Experiment gives TiCaO3 (orthorhombic perovskite, Pnma) a band gap of 3.5 eV. GW (G0W0@PBE) gives TiCaO3 [Pm-3m, no. 221] a theoretical band gap of 3.4 eV. PBE0@PBE predicts that PdLi2O2 [Immm, no. 71] (-1.5% strain applied along the [010] axis) has a theoretical band gap of 3.9 eV. PBEsol gives Sn2PbSrO6 [I-42m, no. 121] a hole mass (harmonic mean over directions) of 1.348 m_e. vdW-DF-C09 predicts that Al2ScLaO6 [P-3m1, no. 164] has a theoretical band gap of 3.4 eV.